First-principles data

r2SCAN+D3(BJ)-ATM gives the (100) surface plane of tetragonal double perovskite strontium zinc tungstate (11.1-Å-thick slab) an IP of 5.82 eV. HSE06+D3(BJ) predicts that Ge at the In position (site 3 of 3) in In3GaSe4 (space group No. 8) (site fraction 1/12) (remark: doubtful: it includes the strain energy of another functional's geometry) has an energy of substitution of 1.62 eV. In the lab, KIO2F2 (Pca21) shows a formation enthalpy of -876.5 kJ/mol (298 K, solution calorimetry). vdW-DF gives potassium difluoroiodate (space group No. 29) (remark: doubtful: it includes the strain energy of another functional's geometry) a heat of formation of -1.39 eV atom⁻¹. GGA-PBEsol gives Cr at the Ti position (site 4 of 5) in Hf2ZrTi5N8 (space group No. 160) (dopant: Cr, 20%) a density of states N(E) averaged over approximately E_F ± 0.4 eV of 0.365 states/eV per atom, a spin polarization ratio near the Fermi energy of -5.05 %, a total spin moment m_s of the cell of 1.784 μB and a maximum atom-resolved spin moment of 1.842 μB. MACE-MPA-0 (machine-learned potential) predicts that Sc3Ni8In (space group No. 156) has an elastic stiffness constant C44 of 45.26 GPa and a ν_H of 0.312. rev-vdW-DF2 gives a sheet of Nb2CSe2 (space group R-3m) (2 layers) (remark: doubtful: the differences between the cells may be largely numerical noise or rounding) an E_vac − E_F of 5.14 eV. r2SCAN+D4 gives a neutral Ga vacancy in In3GaS3Se3 (space group R3) (40-atom cell) a calculated widest gap in the density of states around E_F of 0.471 eV and a calculated energy separation between the highest filled and lowest empty states of 0.000 eV. LAK predicts that AlBiV2O8 (space group No. 2) (remark: doubtful: it includes the strain energy of another functional's geometry) has a heat of formation of -2.49 eV atom⁻¹.